First-principles data

Calculations on InSbO4 [F-43m] with r²SCAN yield a theoretical smallest valence-to-conduction band gap at the same k-point of 2.471 eV. Calculations on SrMg2As2 [P-3m1] (uniaxially strained by +4.5% along [0001], zero transverse strain) with B3LYP yield a theoretical smallest valence-to-conduction band gap at the same k-point of 2.573 eV. With HSEsol, we obtain for CaMoN2 [P63/mmc] a theoretical smallest valence-to-conduction band gap at the same k-point of 1.708 eV. Calculations on In2Ga3N5 [Imm2] with HSE12s yield a theoretical smallest valence-to-conduction band gap at the same k-point of 1.725 eV. Experimentally, In2Ga3N5 (alloy, P63mc) has a band gap of 2.05 eV (film, optical transmission).